Computed values

Formula, Space group, Case, Theory, Remark, ω_max(Γ) [cm^-1], lab value
In2AlBAs4, Amm2, -, HSE06, without LO-TO splitting, 540, -
TaVGa, Imma, -, r2SCAN, without LO-TO splitting, 406, -
HfSSe, C2/m, on the lattice of PtSSe, r2SCAN+rVV10, without LO-TO splitting, 338, -
TaPd, P4/nmm, +1.6% uniaxial strain along [100], HISS, without LO-TO splitting, 210, -
PtAl7, #2, -, PBEsol, without LO-TO splitting, 363, -
Sc2CoAg, #123, -, PET-OMat-S (machine-learned potential), doubtful: it relaxed to a cell whose proportions differ from the given one's by over 8%; without LO-TO splitting, 249, -
BaNb2O6, C2/m, -0.8% uniaxial strain along [001], SevenNet-l3i5 (machine-learned potential), without LO-TO splitting, 822, -
Cd3Hg2SeTe4, #160, -1.6% biaxial strain in the (10-10) plane, SevenNet-0 (machine-learned potential), without LO-TO splitting, 149, -
rhombohedral BaTiO3, R3m, at 10 GPa, r2SCAN, doubtful: two programs disagree under PBEsol; without LO-TO splitting, 510, "BaTiO3 (R3m) at ambient pressure: highest zone-centre phonon = 522 cm⁻¹ (single crystal, Raman scattering)"
Sc2Tl2SSe3, #156, -, PET-OMAD-S (machine-learned potential), without LO-TO splitting, 306, -
B3N2As, #21, -, PBEsol, without LO-TO splitting, 1042, -
RbIBr2 (rubidium dibromoiodide), #166, -, PET-OMAD-S+D3(BJ) (machine-learned potential), without LO-TO splitting, 175, -
InAl3PSb3, #160, -, PBEsol, without LO-TO splitting, 416, -
NbSi2 (niobium disilicide), #63, "+2.4% biaxial strain in the (001) plane, other dimensions held", PBEsol, without LO-TO splitting, 414, -
K2RbScI6, R3, -, r2SCAN, without LO-TO splitting, 196, -
LaTlS2, #160, -, PET-OMAD-S (machine-learned potential), without LO-TO splitting, 226, -
Zr3Se4Te2, P-3m1, -, r2SCAN+rVV10, without LO-TO splitting, 253, -
Ba2SmZrO6, #12, -, PBEsol, without LO-TO splitting, 703, -
Al5N2As3, #160, on the lattice of Al5N2P3, PBEsol, without LO-TO splitting, 716, -
NiRhAl2, #160, -, PET-OMat-S (machine-learned potential), without LO-TO splitting, 376, -
V2MoTe6, #12, -1.5% uniaxial strain along [010], r2SCAN+D3(BJ), without LO-TO splitting, 325, -
Ag2CuAsTe4, #82, -, r2SCAN, without LO-TO splitting, 195, -
TaNb5, #65, on the lattice of TaMo5, HISS, without LO-TO splitting, 264, -
In4NAs2P, #160, -, PET-OMAD-S (machine-learned potential), without LO-TO splitting, 489, -
MgAg2SiS4, #111, -, PET-OMat-S (machine-learned potential), without LO-TO splitting, 479, -
Y2ZnAl, #38, -, PBEsol, without LO-TO splitting, 282, -
K2ThSnS4, #10, on the lattice of Rb2ThSnS4, PBEsol, without LO-TO splitting, 278, -
BeCd5Se2Te4, P3m1, -, PBEsol, without LO-TO splitting, 452, -
HfZr3O, Pm-3m, -, BEEF-vdW, without LO-TO splitting, 444, -
Hf2TaSe4Te2, #156, +1% uniaxial strain along [1-100], r2SCAN+D3(BJ), without LO-TO splitting, 231, -
KTlS, P3m1, -, r2SCAN, without LO-TO splitting, 217, -
InAlPAs, #25, +1.5% uniaxial strain along [001], r2SCAN, without LO-TO splitting, 414, -